Simulation summary

compound; space group; system; measured; method; remark; result
wurtzite AlP; -; sulfur atom occupying a phosphorus lattice site (S(P)), 1 in every 18 substituted; -; PBE+D3(BJ); doubtful: it includes the strain energy of another functional's geometry; substitution energy 0.41 eV
GeSnSTe; Amm2, No. 38; 2D slab, number of layers: 2; -; HSE06; -; calculated Eg^dir 0.526 eV
WC-type NbN; P-6m2; neutral N interstitial, 54-atom cell, Nb-rich; -; PBEsol; doubtful: it includes the strain energy of another functional's geometry; formation energy 5.98 eV
C49 HfSi2; Cmcm; (001) surface, 5.5 Å film; -; PBEsol; -; D(E) averaged from about 0.2 eV below to about 0.2 eV above EF 0.447 states/eV per atom
NbSSe; Cm; -; -; PBE+D3(BJ); -; "ρ 5.641 g cm⁻³; mean distance to the closest neighbouring atom 2.500 Å; lattice parameter a 24.96 Å; unit-cell parameter b 3.369 Å; unit-cell parameter c 5.826 Å; ∠(a, c) of the conventional cell 101.4 deg"
HgAgAsS₃; Cc, No. 9; neutral vacancy on the silver sublattice (V(Ag)), 36 atoms/cell; undoped HgAgAsS3 (Cc): optical gap = 1.9 eV (at an unstated temperature); PBEsol; -; "calculated maximum bandgap in the neighbourhood of the Fermi energy 0.903 eV; calculated E_gap (HOMO-LUMO) 0.000 eV"
delta-MoN; P63mc; S substituting for N (site 2 of 2), 12.5% S; -; PBEsol; -; D(E) averaged from about 0.4 eV below to about 0.4 eV above EF 0.436 states/eV per atom
gold antimonide Au₅Sb; R32, No. 155; neutral vacancy on the gold sublattice (V(Au)) (next to 9 Au and 3 Sb), 24 atoms/cell; -; PBEsol; doubtful; D(E) averaged from about 0.4 eV below to about 0.4 eV above EF 0.300 states/eV per atom
MoSSe; P3̄m1, No. 164; chromium atom occupying a molybdenum lattice site (Cr(Mo)), ε_biaxial = -3%, strain plane (0001) in the ordered-cell basis, doping level 1/8; -; PET-OMat-S+D3(BJ) (machine-learned potential); -; substitution energy 0.53 eV
bismuth vanadium oxide BiVO₄; P4/nbm, No. 125; (100) slab, film thickness 5.6 Å; -; r²SCAN+rVV10; -; conduction band minimum below the vacuum level 5.01 eV
PtAu intermetallic; R3̄m, No. 166; (112̄0) slab, film thickness 7.0 Å; -; SevenNet-0 (machine-learned potential); -; surface energy γ 1.42 J/m2
magnesium iron oxide MgFe₂O₃; -; (001) slab, approx. thickness 13 Å, Ni instead of the outermost Fe; -; PBEsol; -; "mean distance to the closest neighbouring atom 2.084 Å; distance between the outermost atomic planes 10.62 Å; shortest interatomic distance between a substituted site and the remainder of the film 2.100 Å"
GeZrO₄; Cmmm, No. 65; -; GeZrO4 (I41/a): volume = 10.41 Å³/atom (diffraction); r2SCAN; -; volume per atom 11.1 Å³ per atom
Ga₅As₄Sb; Cm, No. 8; -; -; PET-OMAD-S+D3(BJ) (machine-learned potential); -; "shear modulus (VRH average) 36.12 GPa; Young's modulus (Voigt–Reuss–Hill average) 91.51 GPa; νH 0.267; calculated Vickers hardness (empirical relation) 5.455 GPa; isotropic aggregate VP 4.519 km/s; shear sound speed (polycrystalline) 2.549 km/s"
ZrHfBr₂Cl₆; P1, No. 1; -; -; PET-OMAD-S+D3(BJ) (machine-learned potential); -; volume per atom 26.6 Å³ per atom
SbAs7S12; Pm; -; -; LDA; doubtful: it includes the strain energy of another functional's geometry; alloy formation enthalpy from the Pnma parent compounds Sb₂S₃ and As₂S₃ 7.788 meV atom⁻¹
NiSi2; Fm-3m; Zn substituting for Ni, 25% Zn; -; RPBE; -; D(E) averaged from about 0.4 eV below to about 0.4 eV above EF 0.412 states/eV per atom
SnGe₂O₆(001); C2/c, No. 15; film thickness 10.6 Å; -; LAK; -; calculated Eg^dir 2.021 eV
barium manganese oxide BaMnO₃; P6₃mc, No. 186; neutral vacancy on the manganese sublattice (V(Mn)), 30 atoms/cell; -; PBEsol; -; "average outward breathing displacement of the defect's nearest neighbours 0.192 Å; maximum host-atom displacement Δr_max 0.315 Å"
alpha-Bi₂SeO₅; Aem2, No. 39; neutral vacancy on the oxygen sublattice (V(O)) (site 5 of 6), pure-element reservoirs, 32-atom supercell; -; r2SCAN; doubtful: it includes the strain energy of another functional's geometry; formation energy 2.53 eV
zinc-blende ScN(110); -; film thickness 6.8 Å; -; PBE; -; E_vac − E_VBM 3.61 eV
Al₂GaAs₂P(010); Cm, No. 8; film thickness 4.0 Å; -; PBE; -; conduction band minimum below the vacuum level 3.68 eV
Si₂CGe; R3m, No. 160; phosphorus atom occupying a germanium lattice site (P(Ge)), 1 in every 7 substituted; -; SevenNet-l3i5 (machine-learned potential); doubtful: it relaxed to a cell whose proportions differ from the given one's by over 8%; substitution energy -0.50 eV
AlGaNP; Pmm2, No. 25; -; -; PBEsol; -; "lattice parameter a 3.487 Å; unit-cell parameter b 3.530 Å; unit-cell parameter c 4.896 Å"
stishovite (SiO₂); -; (100) slab, film thickness 6.4 Å; SiO2 (amorphous): ionisation energy = 9.4 eV; MS2; -; E_vac − E_VBM 8.98 eV
scandium indium nitride Sc₂InN₃; Immm, No. 71; germanium atom occupying a nitrogen lattice site (Ge(N)) (site 1 of 2), 1 in every 15 substituted; -; PBE0+D3(BJ); doubtful; calculated maximum bandgap in the neighbourhood of the Fermi energy 1.158 eV
yttrium boride YB₆; Pm3̄m, No. 221; -; -; revTPSS; doubtful; D(E) averaged from about 0.4 eV below to about 0.4 eV above EF 0.123 states/eV per atom
Ge; Ia-3; As substituting for Ge, 1 in 32; -; optB86b-vdW; doubtful: it includes the strain energy of another functional's geometry; substitution energy 0.21 eV
NaFeAs; -; (100) film, about 8 Å thick (on the ordered crystal's own axes); -; PBE; -; "D(E) averaged from about 0.2 eV below to about 0.2 eV above EF 0.515 states/eV per atom; spin polarization ratio near the Fermi energy -31.55 %; largest atomic spin magnetic moment 2.016 μ_B"
Ni₂PAs(112̄0); P6̄m2, No. 187; film thickness 8.7 Å; -; rVV10; -; D(E) averaged from about 0.2 eV below to about 0.2 eV above EF 0.552 states/eV per atom
potassium sodium chloride K₃Na₂Cl₅; Immm, No. 71; (010) slab, film thickness 12.1 Å; -; HSE06@PBE; -; E_vac − E_VBM 7.32 eV
Al₅GaN₃P₃; Cm, No. 8; scandium atom occupying an aluminum lattice site (Sc(Al)) (site 1 of 5), 1 in every 15 substituted; -; PBE; -; substitution energy -1.05 eV